{"formula": "CrVTe2I", "sg": "Pnma", "xc": "HSE06", "electronic band gap at the HSE06 level [eV]": 0.70}
{"formula": "V₃Li₅O₈", "sg": "C2/c", "xc": "PBEsol+U", "optical permittivity ε_opt": 6.44, "lowest optical phonon frequency ω_opt(Γ) [cm⁻¹]": 120, "highest Γ-point phonon frequency including LO–TO splitting [cm⁻¹]": 712}
{"formula": "Cu₃Ni", "sg": "Pm3̄m", "xc": "r²SCAN", "net magnetic moment μ [μB/atom]": 0.0}
{"formula": "LuSbO4", "sg": "P2/c", "xc": "r²SCAN", "D_calc [g/cc]": 8.03, "energy relative to the most stable decomposition products [meV per atom]": 18, "atomisation energy per atom [eV per atom]": 5.62}
{"formula": "Cr2NF3", "sg": "Imm2", "xc": "r2SCAN+U", "mean atomic volume [A^3/atom]": 13}
{"formula": "BeBaSi₂O₆", "sg": "P2₁/c", "xc": "r²SCAN", "formation energy per atom [eV per atom]": -3.2}
{"formula": "Be₄SiN₄", "sg": "P4̄3m", "xc": "r²SCAN", "calculated band gap Eg [eV]": 3.8}
{"formula": "NaLuBr4", "sg": "P2/c", "xc": "HSE06", "calculated smallest direct gap [eV]": 5.46}
{"formula": "Cs4Cu4Se5", "sg": "C2/m", "xc": "r²SCAN", "maximum atomic magnetic moment μ_max [μB]": 0.28, "saturation magnetisation μ_0M_s [T]": 0.01, "abs((N_↑ − N_↓)/(N_↑ + N_↓)) at EF [%]": 0.0, "ferromagnetic stabilization energy relative to the lowest competing magnetic order [meV per magnetic atom]": 9}
{"formula": "Nb₃Ta₂C₃Te₄", "sg": "P3m1", "xc": "GGA-PBE", "net magnetic moment μ [μB/atom]": 0.0}
{"formula": "BiZnSrF", "sg": "P4/nmm", "xc": "r²SCAN", "net magnetic moment μ [μB/atom]": 0.0}
{"formula": "Mn₄Li₃O₈", "sg": "R3̄m", "xc": "r2SCAN+U", "net magnetic moment μ [μB/atom]": 0.6}
{"formula": "RhTiAs", "sg": "P6̄2m", "observed": "RhTiAs (Pnma): volume = 14.88 Å³/atom (diffraction)", "xc": "r2SCAN+rVV10", "mean atomic volume [A^3/atom]": 15}
{"formula": "Ce2AsO2", "sg": "P63/mmc", "xc": "r²SCAN", "incompressibility [GPa]": 112}
{"formula": "Ti₂PbF₁₀", "sg": "P1̄", "xc": "r²SCAN", "net magnetic moment μ [μB/atom]": 0.0}
{"formula": "Co₂NiSr₄O₉", "sg": "C2/m", "xc": "r²SCAN", "net magnetic moment μ [μB/atom]": 0.0}
{"formula": "CaCN₂ (calcium cyanamide)", "sg": "R3̄m", "xc": "GGA-PBE", "net magnetic moment μ [μB/atom]": 0.0}
{"formula": "In₂SrP₂", "sg": "P6₃/mmc", "xc": "HSE06", "calculated band gap Eg [eV]": 1.0}
{"formula": "Al₂Bi₃Te₃I₂Br₇", "sg": "Cm", "xc": "r2SCAN+D4", "mean atomic volume [A^3/atom]": 37}
{"formula": "BaFe2S3", "sg": "Cmcm", "xc": "r²SCAN", "incompressibility [GPa]": 40}
{"formula": "RhIrPt", "sg": "I4mm", "xc": "r²SCAN", "D_calc [g/cc]": 18.81, "energy relative to the most stable decomposition products [meV per atom]": -2, "atomisation energy per atom [eV per atom]": 6.11, "DOS at the Fermi level [per eV per atom]": 1.19}
{"formula": "Na5Mn6As6", "sg": "Cmm2", "xc": "GGA-PBE", "formation energy per atom [eV per atom]": -0.4}
{"formula": "Cu₂PbNaF₇", "sg": "Cc", "xc": "r²SCAN", "maximum altermagnetic splitting ΔE_max [eV]": 0.16, "average AM spin splitting [eV]": 0.031, "energy by which the lowest altermagnetic ordering is favored over its best non-AM competitor [meV per magnetic atom]": 3.0}
{"formula": "TaRu₂Sb", "sg": "I4/mmm", "xc": "r²SCAN", "mean atomic volume [A^3/atom]": 16}